Computed values

Experimentally, TaN (P63/mmc) has a volume of 9.89 Å³/atom (diffraction). We ran DFT-PBE on tantalum nitride (space group P6_3/mmc) and found that its atomic volume is 10.8 Å³/atom.
Experimentally, unstrained BaVSe3 (P63/mmc) has a volume of 24.87 Å³/atom (diffraction). We ran DFT-PBE on hexagonal BaVSe3 (space group P63/mmc) (-1% biaxial strain in the (0001) plane) and found that its atomic volume is 25.1 Å³/atom.
Measurements on Ta3N5 (Cmcm) find a volume of 12.82 Å³/atom (diffraction). We ran PET-OMAD-S+D3(BJ) (machine-learned potential) on tantalum(V) nitride (space group Imm2) and found that its atomic volume is 11.1 Å³/atom.
When ScZrCoGe4 (space group Cmcm) is calculated with DFT-PBE, the atomic volume is 17.3 Å³/atom.
We ran r²SCAN+rVV10 on AuC2N2Na (space group R-3) (5 GPa) and found that its atomic volume is 14.5 Å³/atom.
We ran PBE+D3(BJ) on Ga3InSe4 (space group P3m1) and found that its atomic volume is 25.7 Å³/atom.
When Au2GeLa2Sn (space group P3m1) is calculated with PET-MAD-S 1.6 (machine-learned potential), the atomic volume is 25.4 Å³/atom.
When MoSSe (space group P-6m2) is calculated with PBE+D3(BJ), the atomic volume is 18.4 Å³/atom.
We ran PET-MAD-S 1.6 (machine-learned potential) on GaInSb2 (space group P3m1) and found that its atomic volume is 32.0 Å³/atom.
We ran PBE+D3(BJ) on Al2SeTe (space group R3m) and found that its atomic volume is 27.5 Å³/atom.
Experiment gives unstrained GaInO3 (P63/mmc) a volume of 11.42 Å³/atom (diffraction). We ran PET-MAD-S 1.6 (machine-learned potential) on GaInO3 (space group R32) (ε_biax = +2% in the (0001) plane) and found that its atomic volume is 11.4 Å³/atom.
When AuMg5 (space group R32) is calculated with DFT-PBEsol, the atomic volume is 19.8 Å³/atom.
We ran r²SCAN+D3(BJ) on CuSn4 (space group Ccce) and found that its atomic volume is 23.4 Å³/atom.
When TiSi3O8 (space group Cmmm) (-2.4% biaxial strain in the (100) plane) is calculated with DFT-PBEsol, the atomic volume is 8.2 Å³/atom.
When GaAs (F-43m) is measured, the volume is 22.59 Å³/atom (diffraction). When gallium arsenide (space group P6_3/mmc) is calculated with revTPSS, the atomic volume is 18.8 Å³/atom.
When Si4TaTi3 (space group Pmmm) (ε_biax = +0.5% in the (100) plane) is calculated with DFT-PBE, the atomic volume is 15.1 Å³/atom.